Simulation summary

chalcopyrite ZnSnAs₂ was studied in LDA, where its volume per atom equals 24.9 Å3/atom. As measured, it has a volume of 25.04 Å³/atom (diffraction).
orthorhombic TaNb₃Ru₂ in Amm2 was studied in HSE06, where its incompressibility equals 243 GPa.
Within optB86b-vdW, monoclinic HfZrTaNbSn₂ in C2 is found to have an average DOS within approximately ±0.4 eV of the Fermi level of 0.590 states/eV per atom.
Within PBEsol+DMFT, In-site Sn (SnIn) in cubic CrCo₂In in Fm3̄m (1 in 8) is found to have a largest persistent d-electron local moment in the paramagnet of 3.146 μB and an instantaneous d-shell moment (maximum over sites) of 3.480 μB.
Within PBEsol+DMFT, Ir substituting for Co in L12 TiCo3 in Pm-3m (1 in 24) is found to have a largest persistent d-electron local moment in the paramagnet of 0.348 μB and an instantaneous d-shell moment (maximum over sites) of 1.615 μB.
Within HSE06, trigonal ScPd₂AgGa₂ (112̄0) in P3̄m1 (8.8 Å film) is found to have a calculated band gap Eg of 0.00 eV.
tetragonal CaNi₂Cu₄ (101) in I4/mmm (11.3 Å film) was studied in PBEsol, where its average DOS within approximately ±0.2 eV of the Fermi level equals 0.545 states/eV per atom.
Hf-site Sn (SnHf) in trigonal HfB₂ in P3̄m1 (1 in 18) was studied in TM (remark: doubtful: it includes the strain energy of another functional's geometry), where its substitution energy E_sub equals 6.79 eV.